Simulation summary

IrWO4 (space group P-6m2) | PBE+D3(BJ) | formation enthalpy -0.77 eV/atom
Al4Ti3 (space group C2/m) | PBEsol | mean atomic volume 15.9 Å³ per atom
ZrSSe, free-standing 2D crystal | PBEsol | calculated direct band gap 1.194 eV
CoVSi (space group F-43m) | WC | hole effective mass (harmonic mean over directions) 0.669 m_0
TiHfBiNaO6 (space group F-43m) | r²SCAN | formation enthalpy -2.68 eV/atom
GaCe3 (space group Pm-3m), at 0.5 gigapascals | LDA | mean atomic volume 22.2 Å³ per atom
InCo2Sb (space group P21), +0.75% strain applied along the [001] axis | PBEsol | mean atomic volume 15.2 Å³ per atom
ScRbSiO4 (space group P63) | PBE | mean atomic volume 18.1 Å³ per atom
HfPtS4 (space group P2/m), +1% uniaxial strain along [100] | PBE+D3(BJ) (remark: without LO-TO splitting) | highest optical phonon frequency at Γ 346 1/cm
ReMo3S4Se4 (space group Pm), ε_biax = -2.4% in the (001) plane | PBE+D3(BJ) | mean atomic volume 17.7 Å³ per atom
Ge2HfSnO6 (space group P4/mmm) | HSE06@PBE | calculated direct band gap 3.020 eV
copper monoselenide (CuSe) (space group P63mc) | revTPSS | mean atomic volume 19.9 Å³ per atom; vs experiment: CuSe (P63/mmc): volume = 19.31 Å³/atom (diffraction)